r2SCAN meta-GGA gives Zn$_{5}$Sr (P6/mmm) a bulk modulus of 65 GPa. r2SCAN meta-GGA gives In$_{2}$Te$_{4}$O$_{11}$ (C2/c) (without spin polarization) a bulk modulus of 45 GPa. r2SCAN meta-GGA predicts that CoCaSi (P4/nmm) has a bulk modulus of 45 GPa. r2SCAN meta-GGA gives PtLu (Pnma) a bulk modulus of 121 GPa. GGA-PBE predicts that ZnPtTb (Pnma) has a bulk modulus of 103 GPa. GGA-PBE predicts that CrVO4-type indium orthophosphate has a bulk modulus of 88 GPa. When it is measured, the bulk modulus is 97 GPa (powder, synchrotron XRD in a diamond anvil cell). r2SCAN+rVV10 gives NiZn$_{2}$F$_{6}$ (P$\bar{3}$1m) a bulk modulus of 120 GPa. GGA-PBE predicts that NiPrGe (Pnma) has a bulk modulus of 76 GPa. GGA-PBE gives ScTi2B2O (Cmmm) a bulk modulus of 196 GPa. r2SCAN meta-GGA predicts that Th$_{2}$Ge (I4/mcm) has a bulk modulus of 83 GPa. r2SCAN meta-GGA predicts that RuLaPH (P4/nmm) has a bulk modulus of 106 GPa. r2SCAN meta-GGA predicts that Ir$_{5}$OsTi$_{2}$B (P4/nmm) has a bulk modulus of 313 GPa. r2SCAN meta-GGA gives CoZrSi (Pnma) a bulk modulus of 165 GPa. r2SCAN+rVV10 gives Pb$_{8}$NaCs$_{3}$O$_{18}$ (P6$_{3}$/mmc) a bulk modulus of 38 GPa. GGA-PBE predicts that GaPtPdSc (F$\bar{4}$3m) has a bulk modulus of 139 GPa. r2SCAN meta-GGA gives ReB2-type manganese diboride (P6$_{3}$/mmc) a bulk modulus of 262 GPa. Experiment gives MnB2 (P6/mmm) a bulk modulus of 169.9 GPa (powder, X-ray diffraction in a diamond anvil cell). r2SCAN+rVV10 predicts that laffittite (HgAgAsS$_{3}$) has a bulk modulus of 41 GPa. r2SCAN meta-GGA gives SnAlCuS$_{4}$ (I$\bar{4}$) a bulk modulus of 45 GPa. r2SCAN meta-GGA gives WCrN$_{2}$ (Amm2) a bulk modulus of 276 GPa. r2SCAN meta-GGA gives Ca$_{3}$Li$_{4}$F$_{10}$ (Immm) a bulk modulus of 62 GPa. r2SCAN meta-GGA gives Sn$_{2}$CsO$_{3}$F$_{3}$ (F$\bar{4}$3m) a bulk modulus of 82 GPa. r2SCAN+U gives orthorhombic Cr2Mo3O12 (Pbcn) a bulk modulus of 43 GPa. Measurements on Cr2Mo3O12 (monoclinic P2_1/a (alpha), P21/c) find a bulk modulus of 28.7 GPa (high-pressure synchrotron powder XRD). r2SCAN meta-GGA gives IrRe$_{3}$N (P6$_{3}$mc) a bulk modulus of 401 GPa. r2SCAN+rVV10 gives KTl2(CO3)Cl (P63/mmc) a bulk modulus of 28 GPa. r2SCAN meta-GGA gives Pb$_{2}$Ir (Fm$\bar{3}$m) a bulk modulus of 97 GPa. r2SCAN+rVV10 gives Bi$_{2}$Au$_{3}$Rb$_{2}$Cs (R3m) a bulk modulus of 19 GPa. r2SCAN+rVV10 gives In$_{2}$SbPo$_{2}$ (P$\bar{3}$m1) a bulk modulus of 23 GPa. r2SCAN meta-GGA predicts that bismuth vanadium tetraoxide (P2$_{1}$/m) has a bulk modulus of 36 GPa. Experiment gives BiVO4 (C2/c) a bulk modulus of 150 GPa. r2SCAN meta-GGA gives In$_{4}$LaCa (P6$_{3}$/mmc) a bulk modulus of 46 GPa. r2SCAN meta-GGA predicts that MgPdPtCu (I4/mmm) has a bulk modulus of 151 GPa. r2SCAN+rVV10 gives tetragonal barium dioxide a bulk modulus of 82 GPa. When it is measured, the bulk modulus is 105 GPa. r2SCAN meta-GGA gives W$_{2}$Ti$_{3}$C$_{5}$ (R$\bar{3}$m) (without spin polarization) a bulk modulus of 319 GPa.